Formula  Space group  System  observed  Functional  Remark  Result
MgHfO3  C2/m  -  -  PBE  -  min. optical phonon freq. at Γ (imag. as negative) 53.78 cm^-1; average ε_∞ 3.624; zero-frequency electronic refractive index (directional average) 1.904
MoPt  Pm-3m, no. 221  -  -  PBEsol  doubtful  near-Fermi-level density of states (DOS, window half-width ≈ 0.2 eV) 1.657 states/eV per atom
In2Ga3P4As  Imm2, no. 44  +0.8% isotropic strain within the (010) plane  -  PBE  -  hole effective mass (harmonic mean over directions) 0.112 m_e; E_strained − E_unstrained 1.228 meV atom⁻¹; mean in-plane stress (negative in compression) 1.111 GPa
VRh3O6  Cmmm  -  -  PBE+U  -  largest single-site spin moment (m_max) 1.980 μ_B
Li3PS4  I-42m  -1% uniaxial strain along [110]  -  PBEsol  -  E_strained − E_unstrained 0.167 meV atom⁻¹; applied uniaxial stress (σ > 0 for tension) -0.282 GPa
Zr3CN  R3c  +3% biaxial strain in the (0001) plane  -  PET-OMat-S (machine-learned potential)  -  E_strained − E_unstrained 27.53 meV atom⁻¹; mean in-plane stress (negative in compression) 9.646 GPa
Ga3As2Sb  I-4m2, no. 119  -  -  PET-OMat-S (machine-learned potential)  -  cell volume per atom 26 Å³/atom
Hf4N3  I4/mmm, no. 139  +1% isotropic strain within the (001) plane  -  PBEsol  -  cell volume per atom 13 Å³/atom
Hf2WVO8  Cmmm, no. 65  -  -  LDA  -  cell volume per atom 11 Å³/atom
fcc Cu  -  +0.8% isotropic strain within the (001) plane  unstrained Cu (Fm-3m): volume = 11.81 Å³/atom (diffraction)  GFN1-xTB (tight binding)  -  cell volume per atom 14 Å³/atom
NaSb  P63/mmc, no. 194  starting from the wurtzite structure  NaSb (P21/c): band gap = 0.82 eV  r²SCAN+rVV10  -  theoretical E_g 0.0 eV
Co3PO7  R3m  on the lattice of Fe3PO7  -  PBEsol  -  theoretical E_g 0.0 eV
Ti3AlN4  C2/m, no. 12  using the Sc3AlN4 cell parameters  -  PBE  -  mean nearest-neighbour distance 2.162 angstrom; average distance from the Ti site to its 6 nearest neighbors 2.233 angstrom
ZrSi5C6  P3m1, no. 156  -  -  PBEsol  -  theoretical minimum direct band gap 0.700 eV
Pb3Se2Te  C2/m, no. 12  C2/m atomic arrangement  -  PBE  -  unit-cell parameter a 7.745 angstrom; length of lattice vector b 13.43 angstrom; c 7.747 angstrom; D_calc 7.937 g cm⁻³; mean nearest-neighbour distance 3.120 angstrom; β (conventional cell) 109.5 degrees
FeRh2Ni  P-6m2  -  -  PBE  doubtful  near-Fermi-level density of states (DOS, window half-width ≈ 0.2 eV) 1.917 states/eV per atom; avg. Fermi velocity v_F 2.371 10⁵ m/s
beta-quartz GeO2  P6222, no. 180  -  GeO2 (P42/mnm): volume = 9.20 Å³/atom (diffraction)  LDA  -  cell volume per atom 16 Å³/atom
Ag3Cu3Al2  R-3m, no. 166  -  -  PBE  doubtful: the k-mesh, or the interpolation on it, may be too coarse  near-Fermi-level density of states (DOS, window half-width ≈ 0.2 eV) 0.282 states/eV per atom
ZrSeTe  P-6m2  +2% uniaxial strain along [11-20], other dimensions held  -  PBE+D3(BJ)  -  mean nearest-neighbour distance 2.809 angstrom; minimum first-shell distance around Se 2.731 angstrom; distance from selenium to the furthest atom in its first coordination sphere 2.743 angstrom
δ-WN  P-6m2, no. 187  -0.5% isotropic strain within the (11-20) plane  -  revPBE  -  near-Fermi-level density of states (DOS, window half-width ≈ 0.2 eV) 0.522 states/eV per atom; avg. Fermi velocity v_F 6.923 10⁵ m/s; E_strained − E_unstrained 1.173 meV atom⁻¹; mean in-plane stress (negative in compression) -3.740 GPa
delafossite CuAlO2  R-3m  -  highest zone-centre phonon = 767.2 cm⁻¹ (rhombohedral delafossite, Raman spectroscopy)  PET-OMat-S (machine-learned potential)  without LO-TO splitting  ω_max(Γ) 729 cm^-1
fluorite-type AuIn2  -  -  -  PBE  -  near-Fermi-level density of states (DOS, window half-width ≈ 0.2 eV) 0.351 states/eV per atom; avg. Fermi velocity v_F 11.51 10⁵ m/s; G_Hill 18.75 GPa; E_VRH 50.44 GPa; second-order elastic constant C11 77.12 GPa; second-order elastic constant C12 42.93 GPa
WMoS4  -  sheet, -1.5% biaxial strain in its plane  -  HSE06  -  CBM depth below vacuum 3.8 eV
NbMnCo  Amm2, no. 38  -  -  PBE  -  net magnetic moment μ 0.2 μB/atom